Calculated properties

[DFT-HSE06] Y6Co2Zn (Immm): density of states within about 0.4 eV of the Fermi level = 0.754 states/eV per atom
[DFT-PBEsol] (110)-oriented tetragonal MgCN2 surface (I-42d, tetragonal), 9.5 Å thin film (remark: doubtful: the cells may differ in a second way, such as a distortion that only some of them made, so their differences needn't come from the stated change): calculated band gap = 4.00 eV
[DFT-r2SCAN] monoclinic Hf2NbTe6 (C2/m, monoclinic) (remark: doubtful: it includes the strain energy of another functional's geometry): formation energy = -0.79 eV/atom
[optB88-vdW] trigonal TiSnTaSe6 (P3m1, trigonal), Al_{Sn}, 1 out of 4 (remark: doubtful: it includes the strain energy of another functional's geometry): substitution energy = -1.34 eV
[SevenNet-l3i5 (machine-learned potential)] orthorhombic Y4IrTe3 (Cmmm, orthorhombic), neutral V_{Y} (next to 1 Ir and 5 Te), 32-atom host supercell, chemical potentials taken from the elemental phases: formation energy = 1.92 eV
[rMS-RPBEl] orthorhombic Nb8RuAl3C4 (Imm2, orthorhombic), neutral V_{C} (site 2 of 2), 32-site supercell: density of states within about 0.4 eV of the Fermi level = 0.497 states/eV per atom
[HSE12s] SrMgGaGe2 (I-4m2), (100) surface, 4.3 Å film (remark: doubtful: it includes the strain energy of another functional's geometry): surface energy = 0.78 J/m2
[rev-vdW-DF2] In2Te5 (Cmc21): volume = 34.7 Å³/atom [experiment: In2Te5 (C2/c): volume 35.19 Å³/atom (diffraction)]
[DFT-HSE06] (11-20)-oriented rhombohedral MnPdS2 surface (R-3m, rhombohedral), 9.3 Å thin film (remark: doubtful: it includes the strain energy of another functional's geometry): surface energy = 0.30 J/m2
[HSE06+D3(BJ)] epsilon-InSe, Cd_{Se} (site 1 of 2), 1 out of 16: calculated widest gap near the Fermi level = 0.603 eV, calculated gap between filled and empty levels = 0.000 eV [experiment: undoped InSe (P-6m2): band gap 1.31 eV (4 K, near-band-edge photoluminescence peak)]
[DFT-PBEsol] tetragonal SrLa2AlO (P4/mmm, tetragonal): density of states within about 0.4 eV of the Fermi level = 0.569 states/eV per atom
[DFT-HSE06] cubic Li3SrNb4O12 (Im-3, cubic), N_{O}, 1 out of 24: substitution energy = 3.09 eV
[DFT-PBEsol] (010)-oriented monoclinic Nb3WMo2 surface (Cm, monoclinic), 8.0 Å thin film: work function = 3.93 eV
[MS2] (110)-oriented chalcopyrite BeGeAs2 surface, 3.8 Å thin film: electron affinity = 4.40 eV
[PET-MAD-S 1.6 (machine-learned potential)] tetragonal Cu2PSe4 (I-42m, tetragonal), I_{Se}, 1 out of 20: substitution energy = -0.02 eV
[BEEF-vdW] (101)-oriented tetragonal Co4PdAl5 surface (P4/mmm, tetragonal), 5.5 Å thin film (remark: doubtful: it includes the strain energy of another functional's geometry): surface energy = 2.45 J/m2
[DFT-r2SCAN] M-type LuTaO4, As_{Ta}, 1 out of 4: lattice constant a = 7.122 Å, lattice constant b = 10.87 Å, lattice constant c = 5.054 Å, mean distance from the doped site to its 4 nearest neighbours = 1.713 Å, change in volume per atom = -0.664 %
[HISS] Fe5Co3PdNi (P4mm), (110) surface, 7.6 Å film (remark: doubtful: it includes the strain energy of another functional's geometry): surface energy = 1.86 J/m2
[DFT-PBEsol] (110)-oriented tetragonal Zr2Ni2GeSb surface (I-42d, tetragonal), 4.2 Å thin film: surface energy = 1.79 J/m2
[r²SCAN-L] La2Ta4Si3GeC2 (I4mm) (remark: doubtful: it includes the strain energy of another functional's geometry): energy of mixing from LaTa2Si2C and LaTa2Ge2C in the P4/mmm structure = -1.026 meV/atom
[HSE06+D3(BJ)] trigonal W3VS7Te (P3m1, trigonal): density of states within about 0.4 eV of the Fermi level = 0.042 states/eV per atom, spin polarisation near the Fermi level = -34.42 %, largest spin moment on one atom = 1.022 μB
[DFT-PBEsol] orthorhombic RuAgO3 (Pmmm, orthorhombic), neutral V_{Ru}, 30-site supercell: density of states within about 0.4 eV of the Fermi level = 0.526 states/eV per atom
[DFT (LDA)] Ti2ZnSb3 (P-4m2), neutral Zn-on-Sb antisite (5-fold site), 24-atom cell: density of states within about 0.4 eV of the Fermi level = 0.709 states/eV per atom
[DFT-PBEsol] AuCuF6 (P21/c), (110) surface, 8.6 Å film: work function = 7.79 eV